Crystal  Symmetry  System  Functional  Remark  Result  experimental value
Al3Pd2Y  P6/mmm  lattice parameters set to YCu2Al3 values  DFT (r2SCAN)  -  D(E) averaged from about 0.2 eV below to about 0.2 eV above E_F 0.381 states/eV per atom; orientationally averaged unscreened plasma frequency 5.687 eV; basal-plane Drude plasma energy ħω_p 5.593 eV; Drude plasma frequency for light polarized along c 5.869 eV; bulk resistivity × MFP, directional mean 11.74 10⁻¹⁶ Ω m²; ρλ perpendicular to the c-axis 11.67 10⁻¹⁶ Ω m²  -
Ti2Ge2O7  C2/m  -  DFT-PBEsol  -  magnetic moment per atom 0.05 μB/atom  -
YNiB2  Amm2  -  DFT (LDA)  without LO-TO splitting  maximum zone-center phonon frequency (no LO-TO splitting) 1029 cm⁻¹  -
GaZnTiMg  Pmmm  -  hybrid DFT (HSE06)  -  incompressibility 91 GPa  -
ordered Ba0.8Sr0.2O  I4/m  -  DFT (r2SCAN)  -  volume 20.5 Å3/atom  -
Ga4CN2O  I-42m  -  r2SCAN+SOC  -  calculated band gap 1.98 eV  -
Sn2Au  Pnnm  (010) in-plane biaxial strain of +4.5%  PET-OMat-S (machine-learned potential)  doubtful: it relaxed to a cell whose proportions differ from the given one's by over 8%  frequency of the lowest Γ-point optical mode (negative values denote imaginary frequencies) 15.82 cm⁻¹  -
Co9TiTa2  P-3m1  (0001) in-plane biaxial strain of +3%  DFT (r2SCAN)  -  cell length a 5.217 Å; c-axis lattice parameter 6.104 Å; mass density 10.85 g/cm^3; nearest-neighbor distance averaged over all atoms 2.520 Å; shortest Co–neighbor distance in the first coordination shell 2.514 Å; maximum distance from Co to its first-shell neighbors 2.628 Å  -
Ti3VC2Sn2  P3m1  -  DFT-PBEsol  -  volume 14.2 Å3/atom  -
wolframite indium orthotantalate  -  -  DFT (r2SCAN)  -  mean distance d_avg of the 8 nearest atoms from the In site 2.439 Å  -
zinc metatitanate  Cmc2_1  -  hybrid DFT (HSE06)  doubtful: it includes the strain energy of another functional's geometry  ΔE (vs. R-3 phase) 62.10 meV atom⁻¹  -
TaLaCa2O6  R-3  P = 20 GPa  optB88-vdW  -  calculated band gap 3.64 eV  -
VNbLa2O8  I-4m2  -  DFT-PBEsol  -  n_e − n_o 0.203  -
BaCaSe2O6  R-3  -  DFT-PBEsol  -  incompressibility 54 GPa  -
Al4InZn3La2  Amm2  -  DFT-PBEsol  -  E_form -0.43 eV atom⁻¹  -
CrB-type CoY  Cmcm  -  MACE-MPA-0 (machine-learned potential)  -  volume 20.3 Å3/atom  -
GaKSi  P-6m2  -  PBEsol0  -  calculated band gap 1.12 eV  -
HgSbP  Cm  -1.6% uniaxial strain along [010]  rVV10  -  D(E) averaged from about 0.2 eV below to about 0.2 eV above E_F 0.115 states/eV per atom; elastic strain energy 0.942 meV atom⁻¹; uniaxial tensile stress (negative in compression) -0.749 GPa  -
copper aluminum telluride  R3m  +4.5% [1-100] uniaxial strain  DFT-PBEsol  without LO-TO splitting  maximum zone-center phonon frequency (no LO-TO splitting) 353 cm⁻¹  -
LaLiS2  I4_1/amd  -  DFT (r2SCAN)  -  hole effective mass (harmonic mean over directions) 1.004 m0  -
mercury(II) sulfate  Pmn2_1  -  r2SCANh  -  calculated band gap 2.85 eV  band gap 4.13 eV (298 K, UV-Vis-NIR transmittance)
ZnCd5SSe5  R3  (0001) in-plane biaxial strain of -0.5%  DFT-PBEsol  -  frequency of the lowest Γ-point optical mode (negative values denote imaginary frequencies) 35.53 cm⁻¹  -
GaPt2Mg  I4/mmm  -  DFT (r2SCAN)  -  volume 14.9 Å3/atom  -
Rh4Cr  I4/mmm  -  DFT (r2SCAN)  -  frequency of the lowest Γ-point optical mode (negative values denote imaginary frequencies) 102.6 cm⁻¹  -